Computed values

Bi2O6ZnZr (space group R3, no. 146)
functional: r²SCAN
energy of formation: -2.02 eV/atom

PdTl2 (space group I4/mcm, no. 140)
functional: r²SCAN
energy of formation: -0.17 eV/atom

GeI2Te3 (space group P-3m1, no. 164)
functional: optB86b-vdW
energy of formation: -0.12 eV/atom

USi3 (space group Pm-3m)
functional: PBE
energy of formation: -0.38 eV/atom
experiment: formation enthalpy = -31.6 kcal/mol (298 K)

cubic molybdenum monocarbide (space group Fm-3m, no. 225)
functional: r²SCAN
energy of formation: 0.16 eV/atom
experiment: MoC (phase not stated): formation enthalpy = -8.368 kJ/mol (298 K)

BiBr4La3O4 (space group Pmm2, no. 25)
functional: r2SCAN+rVV10
energy of formation: -2.82 eV/atom

Bi2InPbPd4 (space group Cm, no. 8)
functional: r²SCAN
energy of formation: -0.32 eV/atom

antiperovskite Mn3NPt (space group Pm-3m, no. 221)
functional: r²SCAN
energy of formation: -0.66 eV/atom

HoO6TaTi (space group Pna2_1, no. 33)
functional: r²SCAN
energy of formation: -3.51 eV/atom

silver nitrite (space group Imm2, no. 44)
functional: r²SCAN
energy of formation: -0.15 eV/atom
experiment: formation enthalpy = -45.08 kJ/mol, or -0.1168 eV/atom (298.15 K, evaluated value quoted from National Bureau of Standards Technical Note 270)

BaPdRh (space group Imma, no. 74)
functional: r²SCAN
energy of formation: -0.38 eV/atom

La4O4PoSe (space group P4/mmm, no. 123)
functional: r²SCAN
energy of formation: -3.29 eV/atom

Al6BaNi2Zn3 (space group P6/mmm, no. 191)
functional: PBEsol
energy of formation: -0.34 eV/atom

HfIrSn (space group F-43m, no. 216)
functional: r²SCAN
energy of formation: -0.79 eV/atom

B4MoTi (space group Immm, no. 71)
functional: PBEsol
energy of formation: -0.78 eV/atom

O6RbSbSr3 (space group R-3c, no. 167)
functional: r²SCAN
energy of formation: -2.44 eV/atom

LaMgCu2 (space group P63/mmc)
functional: r²SCAN
energy of formation: -0.15 eV/atom

AlIr2Th (space group R-3m, no. 166)
functional: r²SCAN
energy of formation: -1.01 eV/atom

Au2Mg (space group I4/mmm, no. 139)
functional: r²SCAN
energy of formation: -0.47 eV/atom

ε-tricopper antimonide
functional: r²SCAN
energy of formation: 0.10 eV/atom
experiment: Cu3Sb (phase not stated): formation enthalpy = -2.5 kcal/mol (298 K)

CaLa3ON3 (space group I-43m)
functional: r2SCAN+rVV10
energy of formation: -1.97 eV/atom

Cd2In37Rh5 (space group P422, no. 89)
functional: r²SCAN
energy of formation: -0.14 eV/atom

Ba2Ge3Zn (space group Imm2, no. 44)
functional: r2SCAN+rVV10
energy of formation: -0.62 eV/atom

S4Sr3Y (space group R-3m, no. 166)
functional: r²SCAN
energy of formation: -2.39 eV/atom